| Formula | Space group | Case | Functional | Result | experiment |
|---|---|---|---|---|---|
| β-FeB | - | - | GGA-PBE | lattice constant a 5.410 Å; lattice constant b 2.946 Å; lattice constant c 3.995 Å; density 6.953 g/cm³; mean distance to the nearest neighbour 1.965 Å; shortest distance from Fe to another atom 2.137 Å | a = 5.493 Å (polycrystal, XRD, on the paper's own axes), density 6.71 g/cm³ (X-ray density) |
| cubic OsTiTe | F-43m, No. 216 | - | HSE | calculated smallest direct gap 1.316 eV | - |
| trigonal W2ZrN3 | P-3m1, No. 164 | - | LDA | density of states within about 0.2 eV of the Fermi level 0.432 states/eV per atom | - |
| R8 Ge | R-3, No. 148 | -2.25% biaxial (11-20) strain at constant perpendicular cell length | GGA-PBE | density of states within about 0.2 eV of the Fermi level 0.123 states/eV per atom | - |